Computed values

| Compound | Space group | System | expt. | Theory | Remark | ΔEf [eV atom⁻¹] |
|---|---|---|---|---|---|---|
| GaAlSe3 | C2/m, No. 12 | - | - | PBE+D3(BJ) | doubtful: it includes the strain energy of another functional's geometry | -0.63 |
| orthorhombic PtSi | Pnma, No. 62 | - | formation enthalpy = -0.62 eV/atom (298.15 K) | DFT (PBE) | - | -0.67 |
| Ba2SrSn3O9 | Cmmm | - | - | MACE-MPA-0 (machine-learned potential) | - | -2.33 |
| La2NiAlO6 | R-3, No. 148 | - | - | DFT (PBEsol) | doubtful: it includes the strain energy of another functional's geometry | -2.74 |
| MgZnO2 | Cm, No. 8 | - | - | MACE-MPA-0 (machine-learned potential) | - | -2.17 |
| Mo4S3Se5 | P3m1, No. 156 | ordered, space group P3m1, 30% unlike pairs | - | PET-MAD-S 1.6+D3(BJ) (machine-learned potential) | - | -0.86 |
| Au3Al2GaS6 | Cm | - | - | DFT (PBE) | doubtful: it includes the strain energy of another functional's geometry | -0.37 |
| Li3PS4 | I-42m, No. 121 | - | - | r2SCAN meta-GGA | - | -1.10 |
| Sc4InN5 | C2/m | - | - | DFT-LDA | - | -2.08 |
| PbSn3O4 | - | 2D form | - | SevenNet-l3i5 (machine-learned potential) | doubtful: it relaxed to a cell whose proportions differ from the given one's by over 8% | -1.24 |
| ZrTi3O8 | P2 | - | - | MACE-MPA-0 (machine-learned potential) | - | -3.25 |
| Tl2InScF6 | Fm-3m, No. 225 | - | - | DFT (PBEsol) | - | -2.53 |